Simulation summary

Formula & Space group & Case & Functional & Remark & Result & measured \\
\hline
GdVO3 & Pnma & (001) surface, 10.5 Å film & DFT-PBEsol & not the ground state & magnetic moment per atom 1.78 Bohr magnetons per atom & - \\
intermetallic BaSr$_2$Cu & R$\bar{3}$m & (11$\bar{2}$0) face, 6.5 Å thick & DFT-r2SCAN & - & mean nearest-neighbour distance 3.391 Å; film thickness measured between the outermost atomic centers 4.516 Å; shortest interatomic distance d$_{min}$ 3.030 Å & - \\
hafnium titanium vanadium germanide (HfTiV$_2$Ge$_2$) & I4mm & Ta-for-vanadium substitution, 1/10 substitution & DFT-r2SCAN & - & length of lattice vector a 3.668 Å; lattice parameter c 14.21 Å; doped-site bond distance d$_{avg}$, averaged over the 8 nearest neighbours 2.676 Å; change in average atomic volume 1.144 % & - \\
intermetallic UPdIn & P$\bar{6}$2m & - & DFT-PBEsol & - & magnetic moment per atom 0.77 Bohr magnetons per atom & saturation moment per atom 0.1 μB (ZrNiAl type, single crystal, square-up +-++- structure below 8.5 K, neutron diffraction) \\
potassium arsenide (KAs) & P2$_1$2$_1$2$_1$ & (001) face, 11.5 Å thick & PET-OMAD-S (machine-learned potential) & - & surface energy per unit area 0.21 J m-2 & - \\
Al$_4$As$_3$Sb & I2$_1$2$_1$2$_1$ & neutral H interstitial, 32 atoms per supercell & r²SCAN+D4 & doubtful & calculated maximum bandgap in the neighbourhood of the Fermi energy 0.668 eV & - \\
intermetallic SrCaAuAl & Amm2 & neutral Ca monovacancy, 24 atoms per supercell & DFT-r2SCAN & - & electronic DOS in a window of about ±0.4 eV centered on the Fermi energy 0.699 states/eV per atom & - \\
tantalum gallium aluminum carbide (Ta$_4$GaAlC$_2$) & P$\bar{6}$m2 & - & PET-OMAD-S (machine-learned potential) & - & E$_f$ -0.58 eV/atom & - \\
Fe (elemental iron) & P6/mmm & - & MEAM (force field) & - & atomic volume 11.9 Å³/atom & Fe (Im-3m): volume 11.77 Å³/atom (300 K, diffraction) \\
AlB2-type ZrB2 & P6/mmm & Fe substituting for Zr, 1 in 8 & MS0 & - & electronic DOS in a window of about ±0.4 eV centered on the Fermi energy 0.157 states/eV per atom; degree of spin polarisation around E$_F$ 2.74 %; M$_{tot}$ per cell 3.089 Bohr magnetons; maximum atom-resolved spin moment 2.907 Bohr magnetons & - \\
MgPd2Zn & I4/mmm & - & DFT (LDA) & - & electronic DOS in a window of about ±0.4 eV centered on the Fermi energy 0.267 states/eV per atom & - \\
intermetallic Mg$_3$WRh$_4$ & I4/mmm & (100) face, 4.3 Å thick & DFT-r2SCAN & - & mean nearest-neighbour distance 2.557 Å; film thickness measured between the outermost atomic centers 3.564 Å; shortest interatomic distance d$_{min}$ 2.378 Å & - \\
Sr2TiPtO6 & I4/m & (100) surface, 8.2 Å film & DFT-PBEsol & - & surface energy per unit area 1.36 J m-2 & - \\
intermetallic NiAl$_5$ & P$\bar{3}$m1 & - & DFT-PBEsol & - & electronic DOS in a window of about ±0.2 eV centered on the Fermi energy 0.409 states/eV per atom & - \\
intermetallic Mg$_2$TiAu$_3$ & P4/mmm & - & optB86b-vdW+SOC & - & magnetic moment per atom 0.15 Bohr magnetons per atom & - \\
CoB$_2$SnO$_6$ & R$\bar{3}$ & Sb-for-Sn substitution, 1/4 substitution & DFT-PBEsol & - & substitution energy 1.78 eV & - \\
Rb$_6$TeSe$_5$ & P31m & - & DFT-HSE06 & - & calculated energy band gap 1.79 eV & - \\
indium manganese fluoride (InMnF$_3$) & Ama2 & (100) face, 8.1 Å thick & DFT-PBEsol & not the ground state & mean nearest-neighbour distance 2.038 Å; film thickness measured between the outermost atomic centers 6.763 Å; shortest interatomic distance d$_{min}$ 1.902 Å & - \\
intermetallic Fe$_2$IrRh$_6$ & C2/m & (001) face, 12.9 Å thick & MACE-MPA-0 (machine-learned potential) & - & surface energy per unit area 2.08 J m-2 & - \\
Hf$_3$Zr$_3$C$_2$N$_4$ & P3m1 & O-for-C substitution (next to 6 Zr), 1/6 substitution & rMS-RPBEl & - & electronic DOS in a window of about ±0.4 eV centered on the Fermi energy 0.263 states/eV per atom & - \\
sodium beryllium phosphide (NaBeP) & P$\bar{6}$m2 & - & MACE-MPA-0 (machine-learned potential) & - & incompressibility 64 GPa & - \\
cadmium mercury zinc sulfide (CdHg$_2$ZnS$_4$) & P3m1 & - & GAM & - & hole effective mass m$_h$* harmonically averaged over directions 0.277 m_e & - \\
LiCN4H2O & - & Si substituting for C in a sheet, 1 in 4 & vdW-DF3-opt2 & doubtful & VBM depth below vacuum 5.54 eV & - \\
hexagonal boron nitride & - & Co-for-B substitution, 1/24 substitution & optB86b-vdW+U & - & M$_{tot}$ per cell 2 Bohr magnetons; maximum atom-resolved spin moment 1.998 Bohr magnetons & - \\